Computed values

According to DFT-PBE, In on the Si site (next to 1 Co, 3 Si and 3 V) in VCo2Si6 (P-3m1, No. 164) (site fraction 1/24) has an a-axis length of 3.669 angstrom, a length of lattice vector c of 10.76 angstrom, an average distance from the impurity site to the 7 nearest atoms of 2.684 angstrom and a volume change per atom of 1.906 %.
According to PBE+D3(BJ), Al4TeSeS2 (P3m1, No. 156) has an a-axis length of 3.728 angstrom and a length of lattice vector c of 16.14 angstrom.
At the DFT-PBEsol level, Hf on the Bi site in K2AgBiSb2 (P-4m2, No. 115) (site fraction 1/4) shows an a-axis length of 4.931 angstrom, a length of lattice vector c of 8.048 angstrom, an average distance from the impurity site to the 4 nearest atoms of 2.798 angstrom and a volume change per atom of -1.139 %.
At the DFT-PBEsol level, Zn on the Ni site in MgLa2Ni2 (P4/mbm, No. 127) (25% Zn-doped) shows an a-axis length of 7.754 angstrom, a length of lattice vector c of 3.766 angstrom, a d_avg (doped site to nearest atom) of 2.599 angstrom and a volume change per atom of 4.483 %.
At the DFT-PBEsol level, LuCuS2 (P3m1, No. 156) shows an a-axis length of 3.803 angstrom, a length of lattice vector c of 5.997 angstrom, a density of 6.691 g cm⁻³, a mean nearest-neighbour distance of 2.362 angstrom and a closest atom–atom distance of 2.268 angstrom.
At the DFT-PBE level, a (10-10) surface slab of ZnTe (with a thickness of about 11 Å) shows an a-axis length of 4.360 angstrom, a lattice parameter b of 7.176 angstrom, a mean nearest-neighbour distance of 2.624 angstrom and a thickness d from the bottommost to the topmost atom of 9.273 angstrom.
At the DFT-PBE level, Zn on the Al site in RuCuAl (F-43m, No. 216) (site fraction 1/8) shows an a-axis length of 5.679 angstrom, an average distance from the impurity site to the 4 nearest atoms of 2.452 angstrom and a volume change per atom of 0.025 %.
According to DFT-PBE, cubic PdSe2 has an a-axis length of 6.270 angstrom, a density of 7.125 g cm⁻³, a mean nearest-neighbour distance of 2.498 angstrom and a closest atom–atom distance of 2.434 angstrom. In the lab, PdSe2 (distorted pyrite-type orthorhombic, Pbca) shows a density of 6.77 g/cm³.
At the DFT-PBE level, Se substituting for S in MnS (Cmc21) (1 in 16) shows an a-axis length of 3.915 angstrom, a lattice parameter b of 6.654 angstrom, a length of lattice vector c of 6.420 angstrom, an average distance from the impurity site to the 4 nearest atoms of 2.506 angstrom and a volume change per atom of 1.034 %.
At the DFT-PBEsol level, Ga on the Si site (next to 1 C) in Si3CGe2 (P3m1, No. 156) (site fraction 1/12) shows an a-axis length of 3.616 angstrom, a length of lattice vector c of 9.178 angstrom, a d_avg (doped site to nearest atom) of 1.998 angstrom and a volume change per atom of 0.222 %.
At the DFT-PBE level, Ge5SiN8 (Pm) shows an a-axis length of 8.034 angstrom, a lattice parameter b of 3.079 angstrom and a length of lattice vector c of 8.048 angstrom.
According to DFT-PBEsol, Ga2Al3P3As2 (Cm, No. 8) has an a-axis length of 12.99 angstrom, a lattice parameter b of 3.922 angstrom, a length of lattice vector c of 9.597 angstrom, a density of 3.614 g cm⁻³, a mean nearest-neighbour distance of 2.380 angstrom and a β angle of the conventional unit cell of 119.5 deg.
At the DFT-PBEsol level, IrPtCoAl3 (P4mm) shows an a-axis length of 2.867 angstrom, a length of lattice vector c of 9.518 angstrom, a density of 11.19 g cm⁻³, a mean nearest-neighbour distance of 2.539 angstrom and a closest atom–atom distance of 2.462 angstrom.
According to DFT-PBE, Al on the Zn site (site 1 of 3) in ordered Cd0.25Zn0.75O (P3m1, No. 156) (16.7% Al-doped) has an a-axis length of 3.299 angstrom, a length of lattice vector c of 11.44 angstrom, an average distance from the impurity site to the 4 nearest atoms of 1.897 angstrom and a volume change per atom of 0.011 %.
At the DFT-PBEsol level, P on the N site (next to 3 Mo and 3 W) in ordered W0.25Mo0.75N (P-6m2, No. 187) (site fraction 1/16) shows an a-axis length of 2.868 angstrom, a length of lattice vector c of 11.44 angstrom, an average distance from the impurity site to the 6 nearest atoms of 2.305 angstrom and a volume change per atom of 2.985 %.
According to DFT-PBEsol, F substituting for N (next to 6 Mo) in VMo3N4 (P-3m1) (under -1% of biaxial strain in the (0001) plane, 6.25% F) has an a-axis length of 2.787 angstrom, a length of lattice vector c of 11.27 angstrom, an average distance from the impurity site to the 6 nearest atoms of 2.302 angstrom and a volume change per atom of 1.231 %.
According to DFT-PBE, delta-WN (P-6m2, No. 187) has an a-axis length of 2.869 angstrom, a length of lattice vector c of 2.905 angstrom, a density of 15.87 g cm⁻³, a mean nearest-neighbour distance of 2.203 angstrom and a closest atom–atom distance of 2.203 angstrom. Experiment gives it a = 2.893, c = 2.826 Å (hexagonal, WC type (Bh), possibly oxygen-containing) and a density of 15940 kg/m³ (hexagonal).
According to DFT-r2SCAN, ordered Hf0.8Ti0.2C (C2/m, No. 12) has an a-axis length of 5.620 angstrom, a lattice parameter b of 3.245 angstrom and a length of lattice vector c of 13.33 angstrom.
According to DFT-PBEsol, Hf on the Nb site (site 2 of 2) in TaNb2CN2 (Imm2, No. 44) (+1.5% biaxial strain in the (001) plane (indexed on the ordered cell), 10% Hf doping) has an a-axis length of 3.148 angstrom, a lattice parameter b of 4.445 angstrom, a length of lattice vector c of 9.356 angstrom, an average distance from the impurity site to the 6 nearest atoms of 2.228 angstrom and a volume change per atom of 0.185 %.
According to DFT-PBE, C on the N site (site 3 of 3) in ordered Hf0.8Ti0.2N (R-3m, No. 166) (6.67% C-doped) has an a-axis length of 3.181 angstrom, a length of lattice vector c of 38.82 angstrom, an average distance from the impurity site to the 6 nearest atoms of 2.188 angstrom and a volume change per atom of 0.480 %.
At the DFT-r2SCAN level, As substituting for Sb in La2Sb (I4/mmm) (1 in 10) shows an a-axis length of 4.633 angstrom, a length of lattice vector c of 18.23 angstrom, an average distance from the impurity site to the 9 nearest atoms of 3.294 angstrom and a volume change per atom of -1.296 %.
At the DFT-PBEsol level, TiW2 (Fmmm) shows an a-axis length of 3.140 angstrom, a lattice parameter b of 4.491 angstrom, a length of lattice vector c of 13.35 angstrom, a density of 14.66 g cm⁻³, a mean nearest-neighbour distance of 2.713 angstrom and a closest atom–atom distance of 2.703 angstrom.
According to DFT-PBEsol, ordered Ge0.0625Si0.9375 (P3m1, No. 156) has an a-axis length of 3.840 angstrom and a length of lattice vector c of 25.39 angstrom.
At the DFT-PBE level, NaAlSi2O6 jadeite shows an a-axis length of 9.563 angstrom, a lattice parameter b of 8.665 angstrom and a length of lattice vector c of 5.292 angstrom. Experiment gives it a = 9.428, b = 8.565, c = 5.226 Å (single crystal, single-crystal X-ray diffraction, on the paper's own axes).